| Crystal | Symmetry | Theory | Cell volume per atom [Å³ per atom] | experimental value |
|---|---|---|---|---|
| HfGeTe | P4/nmm | r²SCAN+rVV10 | 22.9 | volume 21.22 Å³/atom (diffraction) |
| orthorhombic F3O3Ta2 | Pmna, #53 | r2SCAN meta-GGA | 15.5 | - |
| monoclinic ordered MnGe0.5Si0.5 | P2_1, #4 | r2SCAN meta-GGA | 12.6 | - |
| cubic O2Pt | Fd-3m, #227 | r2SCAN meta-GGA | 13.9 | - |